| formula | symmetry | expt. | functional | result |
|---|---|---|---|---|
| CsPtUO6 | Imma | - | r2SCAN meta-GGA | Pt 5d partial density of states at the Fermi level per eV per Pt atom 0.91; U 6d partial density of states at the Fermi level per eV per U atom 0.022; U 5f partial density of states at the Fermi level per eV per U atom 0.14; O 2p partial density of states at the Fermi level per eV per O atom 0.35 |
| Sr2Pd6GaAs | R-3m | - | r2SCAN meta-GGA | volume per atom 21.1 Å^3/atom |
| orthorhombic intermetallic WMoCo | Fddd, orthorhombic | - | r2SCAN meta-GGA | L* 82; CIELAB red-green coordinate a* 0.00; b* (CIELAB color) 3; CIELAB chroma 3 |
| rhombohedral NiPS₃ | R-3, rhombohedral | NiPS3 (C2/m): band gap 1.6 eV | HSE06 hybrid DFT | calculated minimum direct energy gap 3.05 eV |